{"compound": "MgPbO2", "space_group": "P4/nmm", "system": "(100) surface, 8.0 Å film", "method": "AM05", "ionization potential (IP) [eV]": 4.83}
{"compound": "zinc-blende AlAs", "space_group": "F-43m", "system": "(110) surface, 10.0 Å film", "expt.": "bulk AlAs (cubic, F-43m): band gap 2.16 eV (indirect)", "method": "HSE06@PBE", "calculated band gap [eV]": 1.37}
{"compound": "tetragonal Ru2Al3", "space_group": "I4/mmm, No. 139", "method": "LAK", "mean density of states in a window of roughly ±0.4 eV centred on EF [states/eV per atom]": 0.259}
{"compound": "ZrC", "system": "thin film exposing the (001) face, ~9 Å thick, outermost Zr replaced by Hf", "method": "DFT (PBE)", "mean density of states in a window of roughly ±0.2 eV centred on EF [states/eV per atom]": 0.166}
{"compound": "MgO", "system": "(110) facet, t_film = 10.5 Å", "expt.": "MgO (rocksalt, Fm-3m): electron affinity 0.85 eV (300 K)", "method": "DFT-LDA", "electron affinity [eV]": 2.96}
{"compound": "Li2Zn2PAs", "space_group": "R3m", "system": "Si substituting for P, under +1.2% of biaxial strain in the (0001) plane ({111} on the underlying cubic axes), 1 in 4", "method": "DFT (PBE)", "energy of substitution [eV]": 1.63}
{"compound": "NiO", "space_group": "Fm-3m", "system": "Cu substituting for Ni, 12.5% Cu", "method": "DFT (PBE)", "remark": "not the ground state", "M_tot per cell [μB]": 11.85}
{"compound": "tetragonal LaZnSbS", "space_group": "P4/nmm, No. 129", "system": "strontium replacing lanthanum (Sr_La), sublattice concentration 1/8", "method": "AM05", "mean density of states in a window of roughly ±0.4 eV centred on EF [states/eV per atom]": 0.199}
{"compound": "hexagonal HfS2", "space_group": "P6_3mc, No. 186", "method": "PBE+D3(BJ)", "unit cell dimension a [Å]": 3.610, "unit-cell parameter c [Å]": 11.66}
{"compound": "trigonal Sn2SiGe3", "space_group": "P3m1, No. 156", "system": "neutral oxygen at an interstitial site (O_i), 24-atom simulation cell", "method": "r2SCAN meta-GGA", "mean density of states in a window of roughly ±0.4 eV centred on EF [states/eV per atom]": 0.039}
{"compound": "monoclinic SnPtS2Se2", "space_group": "Pm, No. 6", "system": "nanosheet, 3-layer stack", "method": "PBE+D3(BJ)", "calculated direct band gap [eV]": 0.836}
{"compound": "HgCdTe2", "space_group": "P-4m2", "method": "DFT (PBEsol)", "volume [A^3/atom]": 34.4}
{"compound": "2H delafossite AgCoO2", "system": "(11-20) facet, t_film = 4.3 Å", "method": "DFT (PBEsol)", "mean NN distance [Å]": 1.880, "distance between the top and bottom atomic planes of the slab [Å]": 2.762, "shortest nearest-neighbor distance [Å]": 1.803}
{"compound": "trigonal Ga2AlPAs2", "space_group": "P3m1, No. 156", "system": "(11-20) facet, t_film = 8.0 Å", "method": "PBE+D3(BJ)", "electron affinity [eV]": 3.93}
{"compound": "hexagonal Al4As2S3", "space_group": "P-6m2, No. 187", "method": "DFT (PBE)", "volume [A^3/atom]": 20.1}
{"compound": "Ga2SeS", "space_group": "Cm", "system": "sheet, 1 layer", "method": "PBE+D3(BJ)", "mean NN distance [Å]": 2.379, "thickness between the outermost atoms [Å]": 4.901, "unit cell dimension a [Å]": 3.682, "length of lattice vector b [Å]": 6.367}
{"compound": "hexagonal Sc2Al", "space_group": "P6_3/mmc, No. 194", "system": "(11-20) facet, t_film = 4.9 Å", "method": "rev-vdW-DF2", "E_vac − EF [eV]": 3.62}
{"compound": "rhombohedral GeBi2Te4", "space_group": "R-3m, No. 166", "system": "nanosheet, 1 layer thick", "method": "vdW-DF-cx", "electron affinity [eV]": 4.19}
{"compound": "hexagonal MoVS4", "space_group": "P-6m2, No. 187", "system": "iron replacing vanadium (Fe_V), sublattice concentration 1/4", "method": "PBE+D3(BJ)", "mean density of states in a window of roughly ±0.4 eV centred on EF [states/eV per atom]": 0.159, "largest local spin magnetic moment μ_spin [μB]": 0.000, "spin polarisation near the Fermi level [%]": -3.72}
{"compound": "monoclinic Li2HfO3", "space_group": "C2/c, No. 15", "system": "(010) facet, t_film = 8.9 Å", "method": "rSCAN", "ionization potential (IP) [eV]": 5.85}
{"compound": "TiMoN2", "space_group": "P3m1", "system": "neutral Mo vacancy (site 2 of 2), 32-atom cell, from the pure elements", "method": "DFT (PBEsol)", "energy of formation [eV]": 1.54}
{"compound": "trigonal ZnSiN2", "space_group": "P3m1, No. 156", "system": "bismuth replacing silicon (Bi_Si), at a (0001) biaxial strain of +1.2% (ordered structure's axes), site fraction 1/9", "method": "PBE+D3(BJ)", "remark": "doubtful: it includes the strain energy of another functional's geometry", "energy of substitution [eV]": 3.91}
{"compound": "Ca3SiN", "space_group": "Pm-3m", "method": "DFT (PBEsol)", "mean density of states in a window of roughly ±0.4 eV centred on EF [states/eV per atom]": 0.699, "modulus of rigidity (Hill average) [GPa]": 41.88, "E_Hill [GPa]": 102.6, "elastic stiffness constant C11 [GPa]": 113.0, "elastic stiffness constant C12 [GPa]": 36.71, "elastic stiffness constant C44 [GPa]": 44.54}
{"compound": "cubic B4SbP3", "space_group": "P-43m, No. 215", "method": "DFT (PBE)", "remark": "doubtful: it includes the strain energy of another functional's geometry", "mixing energy relative to BP and BSb in the F-43m structure [meV atom⁻¹]": 114.8}
{"compound": "tetragonal Y2Sc3N5", "space_group": "I4/mmm, No. 139", "system": "(110) facet, t_film = 9.3 Å", "method": "DFT (PBEsol)", "mean NN distance [Å]": 2.217, "distance between the top and bottom atomic planes of the slab [Å]": 7.181, "shortest nearest-neighbor distance [Å]": 2.141}
{"compound": "α-cristobalite SiO2", "system": "(001) facet, t_film = 8.8 Å", "expt.": "bulk SiO2 (amorphous, fused silica): band gap 8.9 eV", "method": "DFT (PBE)", "calculated band gap [eV]": 3.64}
{"compound": "chalcopyrite MgSiAs2", "expt.": "a = 5.908, c = 10.6 Å", "method": "DFT (PBEsol)", "density ρ [g/cm³]": 3.591, "mean NN distance [Å]": 2.425, "unit cell dimension a [Å]": 5.936, "unit-cell parameter c [Å]": 10.62, "average distance from Mg to its 4 nearest neighbors [Å]": 2.618}
{"compound": "NaCl-type SnSe", "system": "(001) facet, t_film = 6.0 Å", "expt.": "SnSe (orthorhombic (GeS-type, Pnma)): ionisation energy 4.92 eV ((100) face, XPS secondary cut-off)", "method": "DFT (PBEsol)", "ionization potential (IP) [eV]": 4.25}
{"compound": "Ni", "system": "thin film exposing the (11-20) face, ~8 Å thick, outermost Ni replaced by Pd", "method": "DFT (PBE)", "mean density of states in a window of roughly ±0.2 eV centred on EF [states/eV per atom]": 1.946, "spin polarisation near the Fermi level [%]": -83.51, "largest local spin magnetic moment μ_spin [μB]": 0.803}
{"compound": "YGaAlN3", "space_group": "Cc", "method": "r²SCAN+D3(BJ)-ATM", "ΔEf [eV atom⁻¹]": -1.36}
{"compound": "monoclinic Bi3SbTe6", "space_group": "Cm, No. 8", "system": "nanosheet, 2-layer stack", "method": "PBE+D3(BJ)", "remark": "doubtful", "ionization potential (IP) [eV]": 4.85}
{"compound": "trigonal SiGe3O8", "space_group": "P3m1, No. 156", "method": "DFT (PBE)", "density ρ [g/cm³]": 2.501, "mean NN distance [Å]": 1.693, "unit cell dimension a [Å]": 5.594, "unit-cell parameter c [Å]": 9.163, "average distance from Si to its 4 nearest neighbors [Å]": 1.636, "average distance from Ge to its 4 nearest neighbors [Å]": 1.741}